Simulation summary

Calculations on tetragonal calcium manganese platinum silicide (Ca<sub>2</sub>MnPt<sub>3</sub>Si<sub>4</sub>) [No. 115] with r²SCAN yield an average Bader volume of Ca of 12.8 Å³, an average Bader volume of Mn of 13.3 Å³, an average Bader volume of Pt of 25.9 Å³ and an average Bader volume of Si of 14.1 Å³.
With r2SCAN+rVV10, we obtain for Cu3PTe4 [Pmn21] a number of 5p electrons per tellurium atom in filled states of 4.4 and a tellurium 5p band centre (filled states only, Fermi level at zero) of -3.69 eV.
With r²SCAN, we obtain for half-Heusler yttrium platinum antimonide a cell volume per atom of 23.8 A^3/atom. Measurements on YPtSb (F-43m) find a volume of 23.05 Å³/atom (diffraction).
Calculations on orthorhombic potassium gold tantalum sulfide (K<sub>2</sub>AuTaS<sub>4</sub>) [No. 70] with r2SCAN+rVV10 yield a minimum Ta–S interatomic distance of 2.29 angstrom, a minimum Au–S interatomic distance of 2.52 angstrom and a minimum K–S interatomic distance of 3.31 angstrom.
Calculations on hexagonal calcium molybdenum telluride (CaMo<sub>6</sub>Te<sub>6</sub>) [No. 174] with r2SCAN+rVV10 yield an avg. Bader charge (Ca) of 1.49 e, an avg. Bader charge (Mo) of 0.46 e and an avg. Bader charge (Te) of -0.71 e.
Calculations on MgPtCu2 [P4/mmm] with r²SCAN yield a minimum Cu–Cu interatomic distance of 2.67 angstrom and a minimum Mg–Pt interatomic distance of 2.67 angstrom.
With HSE, we obtain for monoclinic barium arsenide (Ba<sub>3</sub>As<sub>14</sub>) [No. 14] a calculated minimum direct band gap of 1.81 eV and a calculated band-gap energy (incl. SOC) of 1.76 eV.
With r²SCAN, we obtain for tetragonal calcium platinum indium germanide (Ca<sub>2</sub>Pt<sub>3</sub>InGe<sub>4</sub>) [No. 115] a Ca-3d N(E<sub>F</sub>) per eV per Ca atom of 0.27, a Pt-5d N(E<sub>F</sub>) per eV per Pt atom of 0.29, an In-5s N(E<sub>F</sub>) per eV per In atom of 0.032, an In-5p N(E<sub>F</sub>) per eV per In atom of 0.16, a Ge-4s N(E<sub>F</sub>) per eV per Ge atom of 0.065 and a Ge-4p N(E<sub>F</sub>) per eV per Ge atom of 0.40.